First-principles data

HSEsol predicts that rhombohedral Ba1 C1 O3 (space group R3m) (biaxially strained by -0.5% in the (0001) plane) has a theoretical band gap E$_{g}$ of 6.30 eV.

GGA-PBEsol gives tetragonal Ge1 Si1 Ta1 (space group I4mm) an e-ph resistivity at 300 K (I ∥ ab) of 9.040 micro-ohm cm, a ρ$_{ph}$(300 K) along c of 12.40 micro-ohm cm, an EPC constant λ of 0.272 and an electron mean free path at 300 K of 13.83 nm. Measurements on Ge1 Si1 Ta1 (P6222) find a resistivity of 60 μΩ cm (298 K).

GW (G0W0 from r2SCAN) gives NaCl-type CdS (uniaxial strain ∥ [110]: +1%, transverse dimensions constant) a theoretical minimum direct band gap of 2.631 eV. Measurements on unstrained CdS (P63mc) find a band gap of 2.58 eV (at 1.3 K).

MS2 predicts that orthorhombic ordered W$_{0.5}$Mo$_{0.5}$Al (space group Cmmm) has a D(E) averaged from about 0.2 eV below to about 0.2 eV above E$_{F}$ of 0.572 states/eV per atom and a mean Fermi velocity ⟨v$_{F}$⟩ of 6.902 10⁵ m/s.

HSE06 hybrid DFT gives trigonal ordered Mg$_{0.25}$Cd$_{0.75}$Se$_{0.25}$Te$_{0.75}$ (space group P3m1) (-1.5% strain applied along the [11$\bar{2}$0] axis) a theoretical band gap E$_{g}$ of 1.35 eV.

PET-OMAD-S (machine-learned potential) gives Sc2AlN3 (space group C2/m) (remark: without LO-TO splitting) a highest phonon wavenumber at q = 0 (without LO–TO splitting) of 744 cm⁻¹.

TASK gives rhombohedral N4 Ti3 (space group R$\bar{3}$m) a theoretical band gap E$_{g}$ of 0.16 eV. As measured, N4 Ti3 (phase not stated) has an optical gap of 0.93 eV.

GAM gives orthorhombic Nb2 Ta1 Ti1 W2 (space group Cmmm) a volume of 17.2 Å³/atom.

optB86b-vdW gives tetragonal As2 Co1 La1 Ni1 (space group I$\bar{4}$m2) (-1% strain applied along the [001] axis) a volume of 17.1 Å³/atom.

GGA-PBEsol predicts that Ba2TiSnO6 (space group Fm-3m) has a heat of formation of -2.77 eV per atom.

optB88-vdW gives rhombohedral ordered Cd$_{0.2}$Hg$_{0.6}$Zn$_{0.2}$Se (space group R3m) a volume of 29.1 Å³/atom.

r2SCAN meta-GGA predicts that tetragonal ordered AlAs$_{0.8}$Sb$_{0.2}$ (space group I$\bar{4}$m2) (-1% strain applied along the [001] axis) has a theoretical minimum direct band gap of 1.512 eV.

HSE06 hybrid DFT predicts that orthorhombic Cd4 Se5 Sn1 (space group Imm2) has a heat of formation of -0.62 eV per atom.

rev-vdW-DF2 predicts that hexagonal La1 Pt1 Zn1 (space group P$\bar{6}$m2) has a volume of 22.6 Å³/atom.

r2SCAN meta-GGA gives monoclinic ordered TiSi$_{0.25}$Ge$_{0.75}$ (space group Cm) a ρ of 5.803 g/cm³, an average nearest-neighbor distance of 2.528 Å, a length of lattice vector a of 7.182 Å, a unit-cell parameter b of 7.322 Å, a lattice parameter c of 5.088 Å and a β (conventional cell) of 110.6 deg.

HSE06 hybrid DFT predicts that monoclinic Ga1 Mg1 Se2 Te2 Tl1 (space group C2) (sheared by +1.5% between the [001] and [010] axes) has a theoretical band gap E$_{g}$ of 1.26 eV.

GGA-PBEsol predicts that monoclinic Ca1 O6 V2 (space group C2/m) has a G$_{VRH}$ of 26.81 GPa, an isotropic Young's modulus in the Voigt–Reuss–Hill (VRH) scheme of 61.13 GPa, a VRH Poisson's ratio of 0.140, a longitudinal wave velocity of the polycrystalline aggregate of 4.604 km/s and a transverse sound velocity v$_{t}$ of the polycrystalline aggregate of 2.979 km/s.

r2SCAN meta-GGA predicts that monoclinic ordered ZnSiSb$_{1.5}$As$_{0.5}$ (space group C2) (remark: doubtful) has a total (electronic + ionic) dielectric constant of 14.9.

rVV10 predicts that BeS (space group P-3m1) (-3% biaxial strain in the (0001) plane, other dimensions held) has a ΔE vs. the undeformed cell of 21.38 meV atom⁻¹ and a mean in-plane stress (negative in compression) of -7.282 GPa.

r2SCAN meta-GGA predicts that tetragonal Co2 Ir1 Si3 (space group P4/mmm) (in the Ru$_{2}$IrSi$_{3}$ lattice) has a D(E) averaged from about 0.2 eV below to about 0.2 eV above E$_{F}$ of 0.281 states/eV per atom, a DOS spin polarization near E$_{F}$ of 55.85 % and a largest on-site spin moment of 1.180 Bohr magnetons.

HSE06+BSE gives CsMgBr3 (space group P63/mmc) a n(589 nm) with excitonic effects of 1.918.

HISS gives tetragonal Mg1 Na2 Se4 Sn1 (space group I$\bar{4}$) (pressurized to 2 GPa) a theoretical minimum direct band gap of 2.986 eV.

PBEsol+DMFT gives trigonal ordered Cd$_{0.5}$Hg$_{0.5}$MnTe$_{2}$ (space group P3m1) (in the CdHgZn$_{2}$Te$_{4}$ lattice) a highest long-lived on-site d-electron moment in the paramagnetic (PM) phase of 4.802 Bohr magnetons and a largest instantaneous d-shell moment m$_{inst}$ of 4.823 Bohr magnetons.

GGA-PBEsol gives SrWO3 (space group Pm-3m) a heat of formation of -2.46 eV per atom.

GGA-PBEsol predicts that trigonal Fe1 Sc5 Se6 (space group P$\bar{3}$1m) (remark: not the ground state) has a bulk modulus B$_{0}$ of 88 GPa.

GFN1-xTB (tight binding) predicts that W (space group Pm-3n) (+2.4% biaxial strain in the (110) plane) has a ΔE vs. the undeformed cell of 21.90 meV atom⁻¹ and a mean in-plane stress (negative in compression) of 7.336 GPa.

SG4 predicts that tetragonal ordered Cs$_{0.5}$Rb$_{0.5}$LiS (space group P4mm) has a harmonic mean of the directional hole effective masses of 1.074 m₀, a G$_{VRH}$ of 14.94 GPa, an isotropic Young's modulus in the Voigt–Reuss–Hill (VRH) scheme of 36.43 GPa, a C$_{11}$ of 49.03 GPa and a C$_{12}$ of 10.67 GPa.

r2SCAN-L predicts that cubic Cu6 N1 Zn2 (space group Fm$\bar{3}$m) has a D(E) averaged from about 0.2 eV below to about 0.2 eV above E$_{F}$ of 0.384 states/eV per atom.

r2SCAN meta-GGA gives BaCa3CdTe5 (space group Cm) (remark: without LO-TO splitting) a highest phonon wavenumber at q = 0 (without LO–TO splitting) of 197 cm⁻¹.

BEEF-vdW gives cubic C1 Hf3 Si1 (space group Pm$\bar{3}$m) a volume of 17.2 Å³/atom.

GGA-PBEsol predicts that rhombohedral ordered In$_{0.2}$Al$_{0.8}$N (space group R$\bar{3}$m) has an average electron effective mass of 0.48 m₀.

r2SCAN+rVV10 predicts that bcc K (+2% equibiaxial strain in (001), other strain components zero) has a D(E) averaged from about 0.2 eV below to about 0.2 eV above E$_{F}$ of 0.712 states/eV per atom, a mean Fermi velocity ⟨v$_{F}$⟩ of 8.884 10⁵ m/s, a ΔE vs. the undeformed cell of 1.315 meV atom⁻¹ and a mean in-plane stress (negative in compression) of 0.142 GPa.